DFT results

InGaSb2 (space group P3m1)
functional: PET-MAD-S 1.6 (machine-learned potential)
lowest zone-center optical phonon frequency (negative if imaginary): 40.79 cm^-1

orthorhombic Sr₃ZrHfTiO₉ (space group Amm2, #38), at 5 GPa
functional: DFT-LDA
longest Zr bond length in the first coordination shell: 2.075 Å
relative change in volume ΔV/V_0: -2.564 %

cubic Y₃TlZnP₄ (space group P4̄3m, #215), +1.6% equibiaxial strain in (001)
functional: DFT (PBE)
energy difference ΔE with respect to the unstrained lattice: 2.877 meV/atom
half-trace of the in-plane stress tensor (compression negative): 0.945 GPa

tin monosulfide, sheet, lattice fixed to that of SnSe
functional: PET-OMat-S (machine-learned potential)
lowest zone-center optical phonon frequency (negative if imaginary): 50.39 cm^-1

rutile-type tungsten dioxide
functional: DFT-LDA
lowest zone-center optical phonon frequency (negative if imaginary): 127.5 cm^-1

SbP, sheet
functional: DFT (PBEsol)
valence band maximum below the vacuum level: 4.00 eV

hcp Ta (space group P63/mmc)
functional: EAM (force field)
remark: doubtful: it relaxed to a cell whose proportions differ from the given one's by over 8%
volume: 17.7 A^3/atom
measured: Ta (P-421m): volume 18.44 Å³/atom (295 K, diffraction)

trigonal MgZn₅O₆ (space group P31m, #157)
functional: DFT (PBE)
unit-cell parameter a: 5.694 Å
lattice parameter c: 5.285 Å
ρ_calc: 5.004 g cm⁻³
⟨d_NN⟩: 1.996 Å
shortest Mg–X distance (X in the first shell): 1.984 Å
longest Mg bond length in the first coordination shell: 1.993 Å

monoclinic Ti₅Mo₂C₃N₄ (space group Cm, #8), +3% equibiaxial strain in (001)
functional: DFT (PBEsol)
remark: doubtful
energy difference ΔE with respect to the unstrained lattice: 28.78 meV/atom

hexagonal ordered Ga₀.₂₅Sc₀.₇₅N (space group P6̄m2, #187)
functional: DFT (PBE)
remark: doubtful
ε_s: 44.9

monoclinic TaSi₃C₂Ge₂ (space group Pm, #6)
functional: LAK
DOS near E_F (about ±0.2 eV): 0.272 states/eV per atom

orthorhombic HfGe₂SiO₈ (space group C222, #21)
functional: DFT (PBE)
volume: 11.1 A^3/atom

monoclinic ZnAl₆SnN₈ (space group Pm, #6), [010] axis strained uniaxially by -1.5%
functional: DFT (PBE)
average electron effective mass: 0.27 m_e

trigonal Si₆CGe₅ (space group P3m1, #156), +0.8% equibiaxial strain in (0001)
functional: DFT (PBE)
lattice strain perpendicular to the (0001) planes: -0.293 %

hafnium disulfide, sheet
functional: HSE06 hybrid DFT
computed minimum direct energy gap: 2.984 eV

pre-perovskite lead titanate (space group I4/m, #87), +2% axial strain along [001] at fixed cross-section
functional: DFT (PBE)
⟨d_NN⟩: 1.933 Å
shortest Ti–X distance (X in the first shell): 1.777 Å
longest Ti bond length in the first coordination shell: 1.994 Å